Calculated properties

r²SCAN+SOC predicts that InSnBr3 [C2/m] has a ΔEf of -0.9 eV/atom. r²SCAN predicts that ordered Nb3Al0.5Ga0.5 [Pm-3, No. 200] has a ΔEf of -0.2 eV/atom. LDA gives Ca2 O3 Sr1 [P-3m1, No. 164] a ΔEf of -3.3 eV/atom. PBEsol+D3(BJ) gives Ca2 Cd1 Cu1 Ga6 [C222, No. 21] a ΔEf of -0.4 eV/atom. HSE06 gives TiCr5 [C2/m] a ΔEf of 0.9 eV/atom. PBEsol gives Cu2 Ir1 Pt1 [Fm-3m, No. 225] a ΔEf of 0.2 eV/atom. HSE06 gives Cu2 Ni2 Sn1 [I4mm, No. 107] a ΔEf of 0.1 eV/atom. OFR2 predicts that Zr4AgCu [P4/mmm] has a ΔEf of -0.1 eV/atom. revTPSS gives Cr1 Mo1 Ru1 [Imma, No. 74] (remark: doubtful: it includes the strain energy of another functional's geometry) a ΔEf of 0.2 eV/atom. r²SCAN predicts that magnesium metaniobate [C2/m, No. 12] has a ΔEf of -2.9 eV/atom. Experiment gives MgNb2O6 (Pbcn) a formation enthalpy of -2.966 eV/atom (powder, DSC heat of reaction of MgO with Nb2O5). PBEsol predicts that ordered Mg0.75Zn0.25O [P4/mmm, No. 123] has a ΔEf of -2.5 eV/atom. r²SCAN gives Ge1 Sc1 Y1 [P4/nmm, No. 129] a ΔEf of -0.9 eV/atom. SevenNet-l3i5 (machine-learned potential) predicts that Al2 In3 Ta3 [P-62m, No. 189] has a ΔEf of 0.1 eV/atom. r²SCAN+D3(BJ)-ATM predicts that Cs2 Li2 O4 Pt1 [C2/m, No. 12] has a ΔEf of -1.4 eV/atom. MACE-MPA-0 (machine-learned potential) gives ordered Sc0.5Ga0.25Al0.25N [I-4, No. 82] a ΔEf of -1.2 eV/atom. PBEsol gives Au2 Mo1 Ta1 [Cmmm, No. 65] a ΔEf of 0.1 eV/atom. PBEsol predicts that cadmium pyroantimonate [C2/m, No. 12] has a ΔEf of -1.2 eV/atom. WC predicts that Pb2 S1 Se2 Zn1 [Imm2, No. 44] (remark: doubtful: it includes the strain energy of another functional's geometry) has a ΔEf of -0.4 eV/atom. r²SCAN gives stannite Cu2ZnGeTe4 a ΔEf of -0.2 eV/atom. PBEsol predicts that La2 Li1 Si2 Zn1 [P-6m2, No. 187] has a ΔEf of -0.6 eV/atom. BEEF-vdW predicts that Cu2 Mo1 [I4/mmm, No. 139] has a ΔEf of 0.2 eV/atom. r²SCAN gives As1 Hg1 P1 [R3m, No. 160] a ΔEf of 0.0 eV/atom. PBEsol gives Al7 Au1 Ca2 [P4mm, No. 99] a ΔEf of -0.4 eV/atom. r²SCAN predicts that Cu1 In1 Mg2 Se4 [I-42m, No. 121] has a ΔEf of -1.0 eV/atom. LDA gives Cl4 Hg1 Pb1 Tl2 [C2/m, No. 12] a ΔEf of -1.0 eV/atom. PBEsol predicts that As1 In7 Sb6 [R3m, No. 160] has a ΔEf of -0.1 eV/atom. SOGGA gives Br2 Cl2 Hg1 K2 [C2/m, No. 12] (remark: doubtful: it includes the strain energy of another functional's geometry) a ΔEf of -1.3 eV/atom. HSE06 gives ordered In1.5Al0.5NP [Cm, No. 8] a ΔEf of -0.2 eV/atom. vdW-DF predicts that rhombohedral perovskite lanthanum cobaltate has a ΔEf of -2.4 eV/atom. Experiment gives it a formation enthalpy of -1232 kJ/mol (powder, 298.15 K, acid solution calorimetry). HSE06 gives ZrAgAl [I4mm] a ΔEf of -0.3 eV/atom. r²SCAN gives VSi [P213] a ΔEf of -0.5 eV/atom. HSE06 predicts that Mn2AlPb [I4mm] has a ΔEf of 1.2 eV/atom.